Calculated properties

crystal, space group, system, functional, remark, result, experiment
CsCl-type GaCo, -, "ε_[110] = -2.4%, uniaxial", PET-OMAD-S (machine-learned potential), -, volume 11 Å3/atom, unstrained GaCo (Pm-3m): volume = 11.92 Å³/atom (diffraction)
rock-salt ZrN, Fm-3m, +1% biaxial strain in the (001) plane, PET-OMAD-S (machine-learned potential), without LO-TO splitting, highest phonon wavenumber at q = 0 (without LO–TO splitting) 502 cm-1, -
AlZnAg₄La₂, R-3m, -, PET-OMAD-S (machine-learned potential), -, E_f -0.2 eV/atom, -
SiSbCl, P3m1, -, rev-vdW-DF2, -, E_f 0.0 eV/atom, -
WSnS4, Imma, -, MACE-MPA-0 (machine-learned potential), -, E_f -0.4 eV/atom, -
Cd2HgF6, P-3m1, +3% biaxial strain in the (0001) plane, GW (G₀W₀@PBE), -, computed energy gap 4.0 eV, -
Sr6CN2Te, P4/mmm, at 4 GPa, HSE06@PBE, -, computed energy gap 0.8 eV, -
CuCa₂O₂Cl₂, I4/mmm, -, DFT (PBEsol), -, electronic DOS in a window of about ±0.2 eV centered on the Fermi energy 0.123 states/eV per atom, -
Cu₃Ni₂, C2/m, "ε_[100] = -3%, uniaxial", optB88-vdW, "doubtful: the average over energy may be far from the value at the Fermi level itself, and can even change the other way", electronic DOS in a window of about ±0.2 eV centered on the Fermi energy 0.742 states/eV per atom, -
SnZrPb₂O₆, P4/mmm, -, DFT (PBE), doubtful, directional harmonic mean hole mass ⟨1/m_h*⟩⁻¹ 1.701 m0, -
CoSb₆Te₂, P-62m, -, DFT (PBEsol), -, E_f 0.1 eV/atom, -
InBAlAs₃, Cm, -, r2SCAN meta-GGA, -, E_f -0.2 eV/atom, -
rock-salt HgTe, Fm-3m, -, WC, -, electronic DOS in a window of about ±0.2 eV centered on the Fermi energy 0.564 states/eV per atom; mean Fermi velocity ⟨v_F⟩ 8.458 10⁵ m/s, -
ZnSiN₂, P3m1, -, B3LYP, -, computed energy gap 2.5 eV, -
Na₂O, Pnma, -, HSEsol, -, computed lowest direct band-gap energy E_dir 3.141 eV, -
Al4Te2SeS, P3m1, +3% biaxial strain in the (0001) plane, CHGNet 0.3.0+D3(BJ) (machine-learned potential), -, volume 26 Å3/atom, -
B2 MoW, Pm-3m, -, DFT (PBEsol), doubtful: it includes the strain energy of another functional's geometry, energy relative to the Cmme phase -17.58 meV per atom, -
ilmenite TiNiO₃, -, -, r2SCAN meta-GGA, -, total magnetic moment per atom 0.0 μB/atom, "saturation moment per atom = 0.446 μB (in a saturating field, 1.5 K, pulsed-field magnetisation)"
Sn₂GeGa₅, P3m1, -, r2SCAN meta-GGA, doubtful: two programs disagree under PBEsol, volume 24 Å3/atom, -
Pt₄GeSi₃, R3m, -, MACE-MPA-0 (machine-learned potential), without LO-TO splitting, highest phonon wavenumber at q = 0 (without LO–TO splitting) 303 cm-1, -
A15 GaV₃, Pm-3n, +1.12% [110]/[001] shear strain, DFT (PBEsol), -, computed energy gap 0.0 eV, "unstrained GaV3 (β, Cr3Si type, Pm-3n): band gap = 0 eV (a metal, no gap)"
HfGeSiO₆, P2, -, r2SCAN meta-GGA, -, theoretical density 3.864 g/cm^3; mean NN distance 1.689 Å; lattice constant a 5.313 Å; lattice parameter b 6.090 Å; c-axis length 5.604 Å; angle β between the conventional lattice vectors a and c 117.2 degrees, -
In₉Co₂K, P6/mmm, -, DFT (PBE), -, maximum local spin moment 0.000 μ_B, -
corundum-type Rh₂O₃, -, +3% isotropic strain within the (0001) plane, PET-OMat-S (machine-learned potential), -, volume 11 Å3/atom, -